DFT results

When RhZnAl4 (space group I41/amd) is calculated with DFT-PBEsol, the average DOS within approximately ±0.4 eV of the Fermi level is 0.376 states/eV per atom, the Voigt–Reuss–Hill shear modulus is 43.60 GPa, the isotropic Young's modulus in the Voigt–Reuss–Hill (VRH) scheme is 114.2 GPa, the elastic stiffness coefficient c11 is 139.7 GPa, the elastic stiffness coefficient c12 is 78.32 GPa and the elastic stiffness coefficient c13 is 76.33 GPa. We ran DFT-HSE06 on Ti6CN5 (space group P-3m1) and found that its lowest Γ-point phonon frequency excluding acoustic modes (imaginary reported as negative) is 131.5 1/cm. We ran MACE-MPA-0 (machine-learned potential) on AuAg3 (space group I4/mmm) ((001) in-plane biaxial strain of -3%, no out-of-plane cell relaxation) and found that its elastic strain energy is 22.09 meV/atom and its average in-plane stress (tensile positive) is -7.243 GPa. When Zn2GeO4 (space group Imma) is calculated with rigid-ion Morse (force field), the lowest Γ-point phonon frequency excluding acoustic modes (imaginary reported as negative) is 129.3 1/cm. When ScSbNi2O6 (space group R3) (under biaxial strain of -0.5% in the (11-20) plane) is calculated with DFT-HSE06 (remark: not the ground state), the average volume per atom is 10.8 Å^3/atom. We ran DFT-PBEsol on Cs3KH3Br (space group Pmmm) and found that its Debye temperature derived from elastic moduli is 151.3 K. When δ-Pd2Al3 (space group P-3m1) is calculated with PET-OMat-S (machine-learned potential) (remark: without LO-TO splitting), the maximum zone-center phonon frequency (no LO-TO splitting) is 325 1/cm. When LuWN3 (space group Pm) is calculated with rev-vdW-DF2, the ΔE_f is -1.21 eV/atom. In the lab, unstrained SiO2 (P42/mnm) shows an optical gap of 8.75 eV (single crystal, 290 K, optical absorption threshold). We ran DFT-HSE06 on quartz (SiO2) (space group P3221) (shear strain of +6.75% between the [1-100] and [0001] directions) and found that its theoretical lowest direct band-gap energy E_dir is 7.853 eV, its elastic strain energy is 10.87 meV/atom and its shear stress component is 4.023 GPa. When BaCaZnSb2 (space group Cmc21) is calculated with PET-OMat-S (machine-learned potential), the compression modulus is 34 GPa. When Cd2Mg2S3Se (space group Pmm2) (external pressure of 3 GPa) is calculated with DFT-HSE06, the theoretical lowest direct band-gap energy E_dir is 2.986 eV. We ran DFT-r2SCAN on NaAlI4 (space group I-4) and found that its ΔE_f is -1.18 eV/atom. In the lab, ThCl4 (I41/amd) shows a volume of 26.88 Å³/atom (diffraction). When ThCl4 (space group I41/amd) is calculated with r2SCAN+SOC, the average volume per atom is 27.7 Å^3/atom. When Co4SnSi7 (space group P-43m) is calculated with DFT (LDA), the ΔE_f is -0.47 eV/atom. We ran DFT (LDA) on CsZnCdBO3Cl2 (space group R3) and found that its compression modulus is 34 GPa. We ran PET-OMat-S (machine-learned potential) on Pt6AgSb (space group Fm-3m) and found that its average volume per atom is 16.4 Å^3/atom. When Rb2CuAgZn2Se4 (space group C2/m) (-1.6% uniaxial strain along [100]) is calculated with DD-r2SCANH, the theoretical energy gap is 3.31 eV. We ran DFT-r2SCAN on AgCu2AsTe4 (space group I-42m) ((001) in-plane biaxial strain of +1.6%, no out-of-plane cell relaxation) and found that its average DOS within approximately ±0.2 eV of the Fermi level is 0.233 states/eV per atom, its elastic strain energy is 4.936 meV/atom and its average in-plane stress (tensile positive) is 1.689 GPa. We ran rVV10 on SnPt2Se6 (space group P-3m1) (under biaxial strain of +1.5% in the (0001) plane) and found that its average DOS within approximately ±0.2 eV of the Fermi level is 0.211 states/eV per atom, its elastic strain energy is 4.300 meV/atom and its average in-plane stress (tensile positive) is 1.907 GPa. When NaLaTe2 (space group R-3m) is calculated with DFT-r2SCAN (remark: without LO-TO splitting), the maximum zone-center phonon frequency (no LO-TO splitting) is 156 1/cm. When tetragonal SrC2 (space group I4/mmm) (-4.5% biaxial strain in the (001) plane, other dimensions held) is calculated with HLE17, the theoretical energy gap is 2.47 eV. When MgYPdRh (space group F-43m) is calculated with DFT-r2SCAN, the crystallographic density D_x is 7.386 g/cm^3, the mean NN distance is 2.866 Å, the a is 6.620 Å and the Rh-site bond length averaged over the 8 nearest neighbours is 2.866 Å. As measured, SeOF2 (Pca21) has a volume of 16.44 Å³/atom (diffraction). We ran rVV10 on SeOF2 (space group Pca21) and found that its average volume per atom is 15.7 Å^3/atom. When NaAg3TiSe4 (space group P-43m) is calculated with DFT (LDA), the hole conductivity effective mass (directional harmonic mean) is 0.528 m0, the Voigt–Reuss–Hill shear modulus is 9.72 GPa, the isotropic Young's modulus in the Voigt–Reuss–Hill (VRH) scheme is 27.11 GPa, the elastic stiffness coefficient c11 is 65.66 GPa and the elastic stiffness coefficient c12 is 31.22 GPa. When TlSe3Cl (space group R3m) is calculated with DFT (LDA) (remark: without LO-TO splitting), the maximum zone-center phonon frequency (no LO-TO splitting) is 294 1/cm. When MgHgTe2 (space group P-4m2) is calculated with DFT-HSE06, the average volume per atom is 34.5 Å^3/atom. We ran DFT-PBEsol on WTiN (space group P2/m) and found that its ΔE_f is -0.82 eV/atom. In experiments on unstrained PbO2 (P42/mnm), the highest zone-centre phonon is 653 cm⁻¹ (Raman). When PbO2 (space group C2/m) (+1% uniaxial strain along [010]) is calculated with PET-OMat-S (machine-learned potential) (remark: without LO-TO splitting), the maximum zone-center phonon frequency (no LO-TO splitting) is 575 1/cm. When Hf2Ge (space group I4/mcm) (-0.5% uniaxial strain along [110]) is calculated with OFR2, the average DOS within approximately ±0.2 eV of the Fermi level is 0.367 states/eV per atom, the elastic strain energy is 0.451 meV/atom and the uniaxial stress σ (positive in tension) is -1.137 GPa. We ran DFT-HSE06 on Ge7C (space group Amm2) (under biaxial strain of -0.8% in the (001) plane) and found that its theoretical energy gap is 0.00 eV. We ran AM05 on TaPt2Al (space group P4/mmm) and found that its average DOS within approximately ±0.2 eV of the Fermi level is 0.644 states/eV per atom and its ⟨v_F⟩ is 4.559 10⁵ m/s. When TiVMoCo (space group F-43m) is calculated with MACE-MPA-0 (machine-learned potential), the ΔE_f is -0.19 eV/atom.